Calculated properties

ordered PbHf0.5Ti0.5O3 (space group P4/mmm) | DFT (PBE) (remark: doubtful: it includes the strain energy of another functional's geometry) | ΔE_f -2.4 eV per atom
W2MoSi6 (space group C222), -1.5% uniaxial strain along [001], other dimensions held | DFT (PBEsol) | lowest ω_opt(Γ) (< 0 if imaginary) 159.0 cm^-1
Ni7Co2Fe3 (space group Amm2), +2% uniaxial deformation along [001] | MACE-MPA-0 (machine-learned potential) | volume per atom 11 A^3/atom
ZnGeO3 (space group R3m), on the lattice of ZnSiO3 | rev-vdW-DF2 | average DOS within approximately ±0.2 eV of the Fermi level 0.152 states/eV per atom
Hf2ZrO6 (space group I4/mmm), at 8 GPa | DFT (PBEsol) | volume per atom 10 A^3/atom
AlB2N3 (space group Cm), -1% uniaxial deformation along [001] | DFT (PBE) (remark: without LO-TO splitting) | highest-frequency Γ mode without LO–TO splitting 1289 cm^-1
ordered Si0.5Sn0.5 (space group Imm2), +1% uniaxial deformation along [100] | DFT (PBEsol) | distance from silicon to the furthest atom in its first coordination sphere 2.602 angstrom | mean transverse strain ε_trans -0.228 %
Al2Co (space group P-3m1) | r2SCAN meta-GGA (remark: without LO-TO splitting) | highest-frequency Γ mode without LO–TO splitting 350 cm^-1
cubic AlF3, (001) biaxial strain, ε = +2% | DFT-LDA | volume per atom 12 A^3/atom; vs measured: unstrained AlF3 (R-3c): volume = 10.92 Å³/atom (diffraction)
SnGeO3 (space group C2/m), (001) biaxial strain, ε = +1.5% | rev-vdW-DF2 | hole effective mass m_h* harmonically averaged over directions 0.536 mₑ | strain energy 2.732 meV per atom | ⟨σ_∥⟩ (tension positive) 2.318 GPa
Al4Ni2PtRu (space group R-3m) | DFT (PBE) | ρ 8.189 g cm⁻³ | average nearest-neighbor distance 2.540 angstrom | a 4.196 angstrom | c-axis length 20.80 angstrom | mean distance between the platinum site and the 8 closest atoms 2.600 angstrom
ordered Mg0.5Zn0.5S0.5Se0.5 (space group P3m1) | optB88-vdW (remark: doubtful: it includes the strain energy of another functional's geometry) | ΔE_f -1.1 eV per atom
Sb2Al3P4As (space group R3m) | MACE-MPA-0 (machine-learned potential) (remark: without LO-TO splitting) | highest-frequency Γ mode without LO–TO splitting 402 cm^-1
NbTaCN (space group P4/mmm) | DFT-LDA | average DOS within approximately ±0.2 eV of the Fermi level 0.399 states/eV per atom | average Fermi velocity 8.576 10⁵ m/s
wurtzite CuCl | PET-MAD-S 1.6+D3(BJ) (machine-learned potential) (remark: without LO-TO splitting) | highest-frequency Γ mode without LO–TO splitting 280 cm^-1; vs measured: CuCl (F-43m): highest zone-centre phonon = 173 cm⁻¹ (single crystal, 80 K, Raman)
HgBaBi (space group P-6m2) | PET-MAD-S 1.6 (machine-learned potential) | volume per atom 36 A^3/atom
GaSc2N3 (space group I4/mmm), keeping the Sc2AlN3 lattice | PET-MAD-S 1.6 (machine-learned potential) | C44 168.4 GPa
InSb (space group Pmmn), (100) biaxial strain, ε = +0.5% | revPBE+D3(BJ) | volume per atom 27 A^3/atom; vs measured: unstrained InSb (F-43m): volume = 33.85 Å³/atom (diffraction)
WReS4 (space group P-6m2), at 6 GPa | r²SCAN+rVV10 | a 3.129 angstrom | c-axis length 11.64 angstrom | ρ 8.381 g cm⁻³ | average nearest-neighbor distance 2.386 angstrom
ScYSi2O7 (space group C2), +1% uniaxial deformation along [100] | HSE06 hybrid DFT | computed E_gap 6.7 eV
ordered AlP0.5As0.25Sb0.25 (space group Pmm2), (010) biaxial strain, ε = -2% | GFN1-xTB (tight binding) | lowest ω_opt(Γ) (< 0 if imaginary) -27.05 cm^-1
Co2GdKO6 (space group P4/mmm) | MACE-MPA-0 (machine-learned potential) | volume per atom 11 A^3/atom
Cd5S2Se2Te (space group R-3m) | PW91 | average DOS within approximately ±0.2 eV of the Fermi level 0.141 states/eV per atom
Al6Zn3Nb4Si3 (space group Pmm2) | PET-OMat-S (machine-learned potential) (remark: without LO-TO splitting) | highest-frequency Γ mode without LO–TO splitting 373 cm^-1